DFT results

According to r²SCAN+rVV10 shifted to the HSE06 gap, Cs2Mg3GeAs4 (C222) has a refractive index n_a at 589 nm of 3.05, a n (E ∥ b, λ = 589 nm) of 2.76 and a refractive index n in the crystallographic c direction at λ = 589 nm of 3.06.
At the DFT-r2SCAN level, Ti4VN4 (I4/m) shows an incompressibility of 226 GPa.
According to DFT-r2SCAN, Ba8SrIn2 (Imm2) has a total magnetic moment per atom of 0.01 μB/atom.
According to DFT-r2SCAN, YPt2GaSi (P4/nmm) has a mean atoms-in-molecules (AIM) basin volume for Y of 15.0 Å^3, a mean atoms-in-molecules (AIM) basin volume for Pt of 24.1 Å^3, a mean atoms-in-molecules (AIM) basin volume for Ga of 14.1 Å^3 and a mean atoms-in-molecules (AIM) basin volume for Si of 11.2 Å^3.
According to r²SCAN+rVV10, Rb4Y3ScTe8 (R-3m) has a mean atoms-in-molecules (AIM) basin volume for Rb of 29.5 Å^3, a mean atoms-in-molecules (AIM) basin volume for Y of 16.6 Å^3, a mean atoms-in-molecules (AIM) basin volume for Sc of 12.4 Å^3 and a mean atoms-in-molecules (AIM) basin volume for Te of 49.5 Å^3.
At the DFT-r2SCAN level, Mg2PtSi2 (C2/m) shows an elastic stiffness constant C11 of 182 GPa, an elastic stiffness constant C12 of 56.8 GPa, an elastic stiffness constant C13 of 91.9 GPa, an elastic stiffness constant C22 of 180 GPa, an elastic stiffness constant C23 of 73.4 GPa and an elastic stiffness constant C33 of 137 GPa.
At the DFT-r2SCAN level, Sr3Ga2Sn4 (C2/m) shows a minimum Ga–Sn interatomic distance of 2.74 angstrom, a minimum Sr–Ga interatomic distance of 3.28 angstrom and a minimum Sr–Sn interatomic distance of 3.37 angstrom.
According to r²SCAN+rVV10, CsAg2PS4 (I222) has a m_h* along b of 0.51 m_0, a hole mass parallel to the c-axis of 0.57 m_0 and a m*_h,a of 0.57 m_0.
According to DFT-r2SCAN, Y8CoGa2 (C2/m) has a maximum integrated spin magnetization within an atomic sphere of 1.48 μ_B.
According to r²SCAN+rVV10 shifted to the HSE06 gap, Cs3CdCl5 (I4/mcm) has an energy at which direct absorption first reaches 1 per micrometre of 5.16 eV, a calculated onset energy in excess of the band gap E_g of 0.18 eV, an energy at which direct absorption first reaches 10 per micrometre of 6.43 eV, an α_dir(589 nm) of 0.00 per μm and an ideal solar cell efficiency for a 0.5 μm thick absorber with direct absorption only of 0.0 %.
According to r²SCAN shifted to the HSE06 gap, ZnTa2O6 (Pbcn) has an energy at which direct absorption first reaches 1 per micrometre of 4.93 eV, a calculated onset energy in excess of the band gap E_g of 0.24 eV, an energy at which direct absorption first reaches 10 per micrometre of 5.33 eV, an α_dir(589 nm) of 0.00 per μm and an ideal solar cell efficiency for a 0.5 μm thick absorber with direct absorption only of 0.0 %.
According to DFT-r2SCAN, Sc4Pd2CuAl (R-3m) (remark: metallic, and in good metals electrons carry most of the heat) has a Pugh ratio (K/G) of 2.60, a longitudinal acoustic velocity of 5.31 km s⁻¹, a shear-wave speed c_s of 2.68 km s⁻¹, an average speed of sound of 3.00 km s⁻¹, a Debye temperature θ_D of 341 K and a minimum lattice thermal conductivity of 0.86 W/(m K).
At the DFT-r2SCAN level, Ag2CrSe2F (Pmmn) shows a μ_Cr of 2.94 μ_B.
At the DFT-r2SCAN level, spinel MgAl2S4 shows a η_Q(S) of 0.00, an abs(C_Q) for S of 2.77 MHz and a highest nuclear quadrupole resonance frequency of sulfur of 1.39 MHz.
According to DFT-r2SCAN, Ni4Pt3 (R3) has a formation energy of -0.07 eV per atom.
According to r²SCAN+rVV10, BaTcBr6 (C2/m) has an electron effective mass m_e* at 8° to [101] of 4.5 m_0, an effective electron mass in the b direction of 5.9 m_0 and an electron effective mass m_e* at 6° to [10−1] of 6.4 m_0.
According to DFT-r2SCAN, Zr2Ag2GeSiAs2 (P-4m2) has a germanium 4p occupation number per atom of 2.8, a centroid of the occupied Ge 4p PDOS (E_F = 0) of -3.61 eV, a silicon 3p occupation number per atom of 2.7, a centroid of the occupied Si 3p PDOS (E_F = 0) of -3.50 eV, an arsenic 4s occupation number per atom of 1.6 and a centroid of the occupied As 4s PDOS (E_F = 0) of -11.75 eV.
At the DFT-r2SCAN level, NiRu2Ir6 (C2/m) shows a free-carrier plasma energy without interband screening of 5.32 eV, a lowest unscreened intraband plasma energy over electric-field directions of 5.01 eV, a −ε_1/ε_2 at 633 nm of 0.67, a solar absorptivity of the opaque material of 21 %, a visible light transmittance of a 10 nm film of 9 % and an energy width ΔE of the hyperbolic window of 0.00 eV.
According to DFT-r2SCAN, Y2Ag2NpS6 (C2/m) has an energy above the convex hull of 24 meV per atom, a cohesive energy (E_coh) of 4.91 eV per atom, a mass density of 5.11 g/cm³ and a formation enthalpy with spin-orbit coupling of -1.625 eV per atom.
According to DFT-r2SCAN, Zr2Co2In (Cmmm) has an abs(C_Q) for Co of 36.9 MHz, a highest nuclear quadrupole resonance frequency of cobalt of 7.79 MHz, an indium electric field gradient (V_zz) of -15.5 ×10²¹ V/m², a η_Q(In) of 0.24, an abs(C_Q) for In of 290 MHz and a highest nuclear quadrupole resonance frequency of indium of 48.1 MHz.
At the DFT-r2SCAN level, LaYRu2Si4 (Pm) shows a free-carrier plasma energy without interband screening of 3.49 eV, a lowest unscreened intraband plasma energy over electric-field directions of 2.77 eV, an energy of the lowest plasmon mode of 16.30 eV, a solar absorptivity of the opaque material of 52 %, a visible light transmittance of a 10 nm film of 30 % and an energy width ΔE of the hyperbolic window of 0.00 eV.
Experimentally, FeGe2 (I4/mcm) has a band gap of 0 eV (metallic, no gap). At the DFT-r2SCAN level, FeGe2 (P4/mmm) shows a calculated band-gap energy of 0.00 eV.
At the DFT-r2SCAN level, La12Cu6O25 (C2) shows a calculated direct gap E_g^dir of 0.19 eV.
At the DFT-r2SCAN level, Ag5VS4Cl2 (Amm2) shows a minimum V–S interatomic distance of 2.17 angstrom, a minimum Ag–S interatomic distance of 2.51 angstrom and a minimum Ag–Cl interatomic distance of 2.61 angstrom.
At the DFT-r2SCAN level, Pt2Ga5 (C2/c) shows a mean atoms-in-molecules (AIM) basin volume for Pt of 22.2 Å^3 and a mean atoms-in-molecules (AIM) basin volume for Ga of 15.2 Å^3.
According to DFT-r2SCAN, Ni2CuB2 (P4/mbm) has a free-carrier plasma energy without interband screening of 4.89 eV, a lowest unscreened intraband plasma energy over electric-field directions of 4.22 eV, an energy of the lowest plasmon mode of 15.34 eV, a solar absorptivity of the opaque material of 43 %, a visible light transmittance of a 10 nm film of 29 % and an energy width ΔE of the hyperbolic window of 0.00 eV.
At the r²SCAN+U level, AlMoO3 (P2_1/m) shows an effective electron mass in the b direction of 0.72 m_0, a conduction-band effective mass at 35° from the normal to the (001) plane of 0.85 m_0 and a m_e* at 35° from a of 1.1 m_0.
According to DFT-r2SCAN, Ba2Sr3Nb10O30 (P1) has a m_e* along a of 0.51 m_0 and an effective electron mass m*_e (∥ [011]) of 2.8 m_0.
According to DFT-r2SCAN, BaIn6Sn (P4/mmm) has a tin 5s occupation number per atom of 1.4, a centroid of the occupied Sn 5s PDOS (E_F = 0) of -7.36 eV, a tin 5p occupation number per atom of 2.6 and a centroid of the occupied Sn 5p PDOS (E_F = 0) of -3.37 eV.
At the DFT-r2SCAN level, NbCr3Ga2C2 (P3m1) shows a Bader partial charge averaged over Nb sites of 1.16 e, a Bader partial charge averaged over Cr sites of 1.05 e, a Bader partial charge averaged over Ga sites of -0.51 e and a Bader partial charge averaged over C sites of -1.64 e.
According to DFT-r2SCAN, Sr3Ga9Al2 (Immm) has a mean atoms-in-molecules (AIM) basin volume for Sr of 18.6 Å^3, a mean atoms-in-molecules (AIM) basin volume for Ga of 22.6 Å^3 and a mean atoms-in-molecules (AIM) basin volume for Al of 17.6 Å^3.
According to DFT-r2SCAN, UPb (I4_1/amd) has a Bader partial charge averaged over U sites of 1.04 e and a Bader partial charge averaged over Pb sites of -1.04 e.